First-principles data

Calculations on Br3 Ga1 in P21/c with BEEF-vdW yield a formation energy of -0.85 eV/atom. In experiments on Br3 Ga1 (phase not stated), the formation enthalpy is -92.4 kcal/mol (298 K). With DFT-LDA, we obtain for blue vitriol (CuSO4·5H2O) (remark: in its own antiferromagnetic order) a magnetic moment of 0.00 μB/atom. Calculations on pyrite CoS2 with DFT (PBEsol) yield a lattice constant a of 5.403 Å. In experiments on it, a = 5.535 Å. Calculations on chalcopyrite CuFeS2 with vdW-DF3-opt2 (remark: the same as without the splitting, since it is a metal in vdW-DF3-opt2) yield a highest phonon at Γ with LO-TO splitting of 374 cm⁻¹. Calculations on Cl1 Fe1 O1 in Pmmn with r2SCAN meta-GGA yield an isotropic shear modulus of 19.5 GPa, an isotropic Young's modulus of 49.0 GPa, an isotropic Poisson's ratio of 0.253, an elastic constant C12 of 51.9 GPa, an elastic constant C13 of 7.7 GPa and an elastic constant C33 of 18.5 GPa. With rev-vdW-DF2, we obtain for Heusler Co2FeGa a lattice constant a of 5.683 Å. In experiments on it, a = 5.737 Å (298 K). With QSGW, we obtain for orthorhombic SrPbO3 in Pnma (single point on the r2SCAN geometry) a theoretical least direct gap of 2.28 eV. Experiment gives it a band gap of 1.76 eV (optical). Calculations on defect chalcopyrite ZnIn2Te4 with r2SCAN+D4 yield a formation energy of -0.49 eV/atom.